- AuCu2PS4 in I-42m: HSE06 hybrid DFT energy of formation -0.3 eV/atom
- W2HfSi2C5 in P3m1: HSE06 hybrid DFT theoretical band gap 0.0 eV
- Cd3ZnTe4 in Amm2, +3% strain along [100], no Poisson relaxation: DFT-LDA theoretical smallest direct gap 0.355 eV
- RbCa2Cl5 in Immm: mBEEF volume 28 Å³/atom
- InGa2Al in P4/mmm: DFT (PBEsol) density of states within about 0.2 eV of the Fermi level 0.430 states/eV per atom
- HfZrO4 in Pc: AM05 volume 11 Å³/atom
- RbAuC2 in P4/mmm, -4.5% uniaxial strain along [001], other dimensions held: vdW-DF-cx theoretical band gap 1.6 eV
- FrScSe2 in R-3m: HSE06 hybrid DFT energy of formation -1.7 eV/atom
- CsErTe2 in R-3m: r2SCAN meta-GGA (remark: not the ground state; doubtful: the cell isn't fully relaxed) volume 40 Å³/atom
- ZrSnPtS6 in P3m1: HSE06 hybrid DFT theoretical band gap 1.4 eV
- AlBN2 in P-4m2, biaxially strained by +1.5% in the (110) plane: DD-r²SCANH theoretical smallest direct gap 5.160 eV
- Mg7HgO8 in R-3m: DFT (PBEsol) volume 10 Å³/atom
- fluorite-type tin dioxide: PBEsol+D3(BJ) volume 11 Å³/atom; vs experiment: SnO2 (P42/mnm): volume = 11.92 Å³/atom (diffraction)
- LiCuZn2 in P63/mmc: r2SCAN meta-GGA volume 14 Å³/atom
- LaPdSi in P-6m2, +1.2% strain applied along the [1-100] axis: PET-MAD-S 1.6 (machine-learned potential) (remark: without LO-TO splitting) top optical phonon 271 cm-1
- BeSnPAs in I212121: TPSS hole mass (harmonic mean over directions) 0.197 m_e
- IrSCl in P3m1: vdW-DF-C09 volume 19 Å³/atom
- YPd2Sn in Fm-3m, at 7.5 GPa: r2SCAN meta-GGA theoretical band gap 0.0 eV; vs experiment: YPd2Sn (D0_3 (BiF3 type), Fm-3m) at ambient pressure: band gap = 0 eV (a metal, no gap)
- NiSnF6 in R-3: MACE-MPA-0 (machine-learned potential) lowest optical phonon at the zone centre (negative if imaginary) 119.1 cm⁻¹
- MgScNiCu in F-43m: r2SCAN meta-GGA phonon-limited resistivity at 300 K 11 μΩ cm
- Pb5HgSe6 in C2/m: HSE06 hybrid DFT mean electron mass 0.18 m_e
- ScNiSi in P-62m: r2SCAN meta-GGA volume 14 Å³/atom; vs experiment: ScNiSi (Pnma): volume = 14.81 Å³/atom (diffraction)
- Ga5N2AsSb2 in Cm: DFT (PBEsol) elastic Debye temperature 327.8 K
- Mg2PbGeAs4 in I-4: HSE06 hybrid DFT (remark: without LO-TO splitting) top optical phonon 302 cm-1
- Cu4Al in Cmmm: r2SCAN meta-GGA energy of formation 0.1 eV/atom
- Cd5Hg2S6Se in Imm2, -2% uniaxial strain along [100]: HSE06 hybrid DFT (remark: without LO-TO splitting) top optical phonon 295 cm-1
- ZnS (zinc sulfide) in P3m1, [0001], [1-100] shear strain component = +3.6%: r2SCAN meta-GGA (remark: without LO-TO splitting) top optical phonon 341 cm-1; vs experiment: unstrained ZnS (F-43m): highest zone-centre phonon = 277 cm⁻¹ (Raman scattering at room temperature)
- CuAl in Pm-3m: EAM (force field) (remark: without LO-TO splitting) top optical phonon 397 cm-1
- NaMgBN2 in I-4m2: DFT-LDA theoretical band gap 1.8 eV
- Ag2ZnSiSSe3 in Cm: PET-OMAD-S (machine-learned potential) (remark: without LO-TO splitting) top optical phonon 457 cm-1
- Ti3In in P4/mmm: DFT (PBEsol) volume 18 Å³/atom
- Mo3SiGe5 in C2: MACE-MPA-0 (machine-learned potential) transverse speed of sound in a polycrystal 3.658 km/s, elastic Debye temperature 489.3 K